Calculated properties

With HSE, we obtain for C substituting for Ge (site 2 of 2) in SnGe2Si9 in R3 (1 in 8) a theoretical widest band gap in the vicinity of the Fermi level of 0.957 eV and a theoretical HOMO-LUMO energy gap ΔEHL of 0.957 eV. With GGA-PBEsol, we obtain for a neutral O interstitial in KLiMnCl6 in P312 (27-atom cell) a theoretical widest band gap in the vicinity of the Fermi level of 0.633 eV and a theoretical HOMO-LUMO energy gap ΔEHL of 0.000 eV. With PBEsol+D3(BJ), we obtain for ZnBeS2 in I-42d a theoretical widest band gap in the vicinity of the Fermi level of 3.000 eV and a theoretical HOMO-LUMO energy gap ΔEHL of 3.000 eV. Calculations on Pd substituting for Nb in fergusonite YNbO4 in C2/c (1 in 8) with HSE yield a theoretical widest band gap in the vicinity of the Fermi level of 1.552 eV, a theoretical HOMO-LUMO energy gap ΔEHL of 1.446 eV, a M_tot per cell of 1 μB and a maximum spin magnetic moment on a single atom of 0.324 μB. When undoped YNbO4 (C2/c) is measured, the band gap is 4.1 eV (powder, absorption edge and luminescence excitation). With SOGGA, we obtain for TiZrBa2O6 in Fm-3m a theoretical widest band gap in the vicinity of the Fermi level of 2.314 eV and a theoretical HOMO-LUMO energy gap ΔEHL of 2.314 eV. Measurements on TiZrBa2O6 (alloy, Pm-3m) find a band gap of 3.3 eV (diffuse reflectance). Calculations on a neutral Cs monovacancy in RhKCs2Cl6 in Fm-3m (cell size N_atoms = 40) with r2SCAN+D3(BJ) yield a theoretical widest band gap in the vicinity of the Fermi level of 1.974 eV and a theoretical HOMO-LUMO energy gap ΔEHL of 0.000 eV. With GGA-PBEsol, we obtain for TiLa2MgO6 in C2/m a theoretical widest band gap in the vicinity of the Fermi level of 3.257 eV and a theoretical HOMO-LUMO energy gap ΔEHL of 3.257 eV. With RS-DDH, we obtain for S on the O site in BaB2GeO6 in R-3 (1 in every 24 substituted) a theoretical widest band gap in the vicinity of the Fermi level of 6.348 eV and a theoretical HOMO-LUMO energy gap ΔEHL of 6.348 eV. With HSE, we obtain for Pt on the Cu site (6-fold site) in FeCuSe2 in P-42m (1 in every 8 substituted) (remark: doubtful: the k-mesh, or the interpolation on it, may be too coarse) a theoretical widest band gap in the vicinity of the Fermi level of 0.939 eV and a M_tot per cell of 0.249 μB. Calculations on AgAlS2 in P3m1 with HSE yield a theoretical widest band gap in the vicinity of the Fermi level of 2.844 eV and a theoretical HOMO-LUMO energy gap ΔEHL of 2.844 eV. In experiments on AgAlS2 (chalcopyrite, I-42d), the band gap is 3.13 eV. Calculations on a neutral In monovacancy in In2Sc3YN6 in P-3m1 (cell size N_atoms = 36) with GGA-PBEsol (remark: doubtful: the moment doesn't fit the electron count, so bands are partly filled on this k-mesh) yield a theoretical widest band gap in the vicinity of the Fermi level of 1.090 eV and a theoretical HOMO-LUMO energy gap ΔEHL of 0.000 eV. With HSE, we obtain for Tl5F3Br2 in C2/m a theoretical widest band gap in the vicinity of the Fermi level of 3.316 eV and a theoretical HOMO-LUMO energy gap ΔEHL of 3.316 eV.